DFT results

At the PET-OMat-S (machine-learned potential) level, Ca1 In4 La3 in I4mm shows an average volume per atom of 30 Å³/atom.

At the r²SCAN level, Cd3 S3 Te1 Zn1 in R3m shows an average volume per atom of 26 Å³/atom.

According to MACE-MPA-0 (machine-learned potential), Rb2LiInCl6 in Fm-3m has an average volume per atom of 28 Å³/atom.

According to EAM (force field), Co1 Pd1 in R-3m has an average volume per atom of 13 Å³/atom.

At the r²SCAN level, Co1 Cu4 Ir1 Mo1 W1 in Amm2 shows an average volume per atom of 13 Å³/atom.

At the PBE+D3(BJ) level, Nb1 S5 Se3 Ta1 W2 in Pm shows an average volume per atom of 19 Å³/atom.

According to PBE+D3(BJ), S4 Sn1 Zr1 in P2/m has an average volume per atom of 22 Å³/atom.

At the MACE-MPA-0 (machine-learned potential) level, Ga4Al3InP8 in Pm shows an average volume per atom of 22 Å³/atom.

At the SevenNet-0 (machine-learned potential) level, Al1 In2 O6 Y1 in R3 shows an average volume per atom of 12 Å³/atom.

At the PET-OMAD-S (machine-learned potential) level, N3 Nb1 Ti2 in I4/mmm shows an average volume per atom of 10 Å³/atom.

As measured, YS (Fm-3m) has a volume of 20.65 Å³/atom (diffraction). According to SevenNet-0 (machine-learned potential), rock-salt YS in Fm-3m has an average volume per atom of 21 Å³/atom.

At the GGA-PBEsol level, Ge1 N4 Si2 in P2<sub>1</sub>/m shows an average volume per atom of 11 Å³/atom.

When HfN (Fm-3m) is measured, the volume is 11.53 Å³/atom (diffraction). At the GGA-PBEsol level, rock-salt HfN shows an average volume per atom of 11 Å³/atom.

In experiments on NiSi (Pnma), the volume is 12.09 Å³/atom (diffraction). At the PET-OMAD-S (machine-learned potential) level, MnP-type NiSi in Pnma shows an average volume per atom of 12 Å³/atom.

In the lab, Ag3 Cl1 Cr1 O4 (P4/nmm) shows a volume of 16.10 Å³/atom (293 K, diffraction). According to LDA, Ag3 Cl1 Cr1 O4 in P4/nmm has an average volume per atom of 15 Å³/atom.

In experiments on HgTe (F-43m), the volume is 33.70 Å³/atom (diffraction). At the LDA level, HgTe in F-43m shows an average volume per atom of 34 Å³/atom.